First-principles data

LDA gives Cu6SbAsS8 in Pm (-1.2% biaxial strain in the (100) plane) a mean density of states in a window of roughly ±0.4 eV centred on EF of 0.320 states/eV per atom.

PBE+D3(BJ) predicts that WMoS3Se in P3m1 (-1.5% biaxial strain in the (0001) plane) has a unit-cell parameter a of 3.135 Å, a cell parameter along the c axis of 12.33 Å, a theoretical density of 7.200 g/cc, an average nearest-neighbour interatomic distance of 2.417 Å, a shortest Se nearest-neighbour distance of 2.518 Å and a maximum first-shell Se–neighbour separation r_max of 2.518 Å.

LDA gives V2S3Se in P-6m2 (P-6m2 order with 15% unlike pairs) a net spin moment of 0.2 μB per atom.

SevenNet-0 (machine-learned potential) predicts that Al4As3Sb in R3m (at 8 GPa) has a lowest zone-centre optic mode frequency (negative when imaginary) of 42.32 cm-1.

WC gives rock-salt CdS in Fm-3m (+4.5% biaxial strain in the (001) plane) a cell volume per atom of 21 A^3/atom. Experiment gives unstrained CdS (F-43m) a volume of 24.81 Å³/atom (diffraction).

HSEsol gives AgAlSSe in R3m (+3% biaxial strain in the (0001) plane, other dimensions held) a theoretical smallest direct gap of 0.200 eV.

PET-OMat-S (machine-learned potential) gives the vanadium nitride VN in P63/mmc (-2% biaxial strain in the (0001) plane) a cell volume per atom of 8 A^3/atom. In the lab, unstrained VN (Fm-3m) shows a volume of 8.77 Å³/atom (diffraction).

PBE gives Hf4S7Se in R3m a theoretical density of 5.919 g/cc, an average nearest-neighbour interatomic distance of 2.570 Å, a unit-cell parameter a of 7.415 Å, a cell parameter along the c axis of 17.98 Å and a mean bond length between the Hf site and its 6 nearest neighbours of 2.576 Å.

r2SCAN predicts that spinel MgTi2O4 has a cell volume per atom of 11 A^3/atom.

r2SCAN predicts that Al2AsBi in P3m1 (remark: without LO-TO splitting) has a maximum zone-center phonon frequency (no LO-TO splitting) of 360 cm-1.

PBE gives the Li-Ag-In compound Li2Ag3In3 in Cm (+3% biaxial strain in the (001) plane) a ΔE vs. the undeformed cell of 8.219 meV atom⁻¹ and a ⟨σ∥⟩ (tension positive) of 2.355 GPa.

r2SCAN predicts that Ga2AsSb in P3m1 has a B0 of 59 GPa.